When O7Pt2Sc2 [Fd-3m] is calculated with r2SCAN meta-GGA, the bulk modulus K is 226 GPa.
We ran r2SCAN+rVV10 on Al2La4O9 [P21/c] and found that its bulk modulus K is 120 GPa.
When Ta2S [Pbcm] is calculated with DFT-LDA, the bulk modulus K is 175 GPa.
When CrN12Ta11 [R32] is calculated with DFT (PBEsol), the bulk modulus K is 353 GPa.
When AgCdGaTe3 [C2221] is calculated with r2SCAN+rVV10, the bulk modulus K is 46 GPa.
We ran r2SCAN meta-GGA on Ni2Ru [C2/m] and found that its bulk modulus K is 245 GPa.
We ran r2SCAN+rVV10 on NTi6 [P-31m] and found that its bulk modulus K is 143 GPa.
When CaCl4Rb2 [I4/mmm] is calculated with r2SCAN+rVV10, the bulk modulus K is 22 GPa.
We ran r2SCAN meta-GGA on Cu3Li2Si [R-3m] and found that its bulk modulus K is 91 GPa.
We ran r2SCAN meta-GGA on Ca3Ni8Pt [R-3m] and found that its bulk modulus K is 123 GPa.
We ran r2SCAN meta-GGA on La2Zn5Al [Amm2] and found that its bulk modulus K is 68 GPa.
We ran r2SCAN meta-GGA on Cu5In [P-62m] and found that its bulk modulus K is 135 GPa.
We ran r2SCAN+rVV10 on cinnabar-type HgSe [P3221] and found that its bulk modulus K is 25 GPa. In the lab, HgSe (zincblende, F-43m) shows a bulk modulus of 50 GPa.
We ran r2SCAN meta-GGA on A15 Nb3Os [Pm-3n] and found that its bulk modulus K is 237 GPa.
We ran r2SCAN+rVV10 on HgN3 [P21/c] and found that its bulk modulus K is 29 GPa.
When Cu2Ga3Sr [Cmcm] is calculated with r2SCAN+rVV10, the bulk modulus K is 82 GPa.
We ran r2SCAN+rVV10 on BiSSc2 [R-3m] and found that its bulk modulus K is 83 GPa.
When C54 Si2Ti is calculated with r2SCAN meta-GGA, the bulk modulus K is 149 GPa. Experimentally, it has a bulk modulus of 148.9 GPa (single crystal, Hill average of Nakamura's measured elastic constants).
We ran r2SCAN meta-GGA on C16Ta8Ti7V [P-1] and found that its bulk modulus K is 293 GPa.
We ran r2SCAN meta-GGA on LaMn7O12 [Im-3] and found that its bulk modulus K is 208 GPa. Measurements on LaMn7O12 (C2/m) find a bulk modulus of 164.2 GPa (powder, 295 K, synchrotron XRD in a diamond-anvil cell with helium).
When A15 SiV3 [Pm-3n] is calculated with r2SCAN+rVV10, the bulk modulus K is 210 GPa. When it is measured, the bulk modulus is 171 GPa (300 K).
When CrSe2 [P-3m1] is calculated with r2SCAN+U+rVV10, the bulk modulus K is 48 GPa.
We ran r2SCAN meta-GGA on GeS3Sc6 [C2/m] and found that its bulk modulus K is 77 GPa.
We ran r2SCAN+rVV10 on Al2S3 [Cc] and found that its bulk modulus K is 42 GPa.
When N8Zr7 [C2/m] is calculated with r2SCAN+rVV10, the bulk modulus K is 241 GPa.
When Cu16MnGa15Se24S8 [P1] is calculated with r2SCAN meta-GGA, the bulk modulus K is 72 GPa.
We ran r2SCAN+U+rVV10 on BaO8V3 [P21/m] and found that its bulk modulus K is 77 GPa.
When C2CoN2S2 [C2/m] is calculated with r2SCAN+U, the bulk modulus K is 19 GPa.
We ran r2SCAN meta-GGA on Mg3NY3 [Fd-3m] and found that its bulk modulus K is 64 GPa.
We ran r2SCAN+rVV10 on Gd2Rb2Sb2Se9 [C2/m] and found that its bulk modulus K is 31 GPa.
We ran r2SCAN meta-GGA on SrAgGe2 [Pnma] and found that its bulk modulus K is 58 GPa.
We ran r2SCAN+rVV10 on AlAsCdSe [R3m] and found that its bulk modulus K is 53 GPa.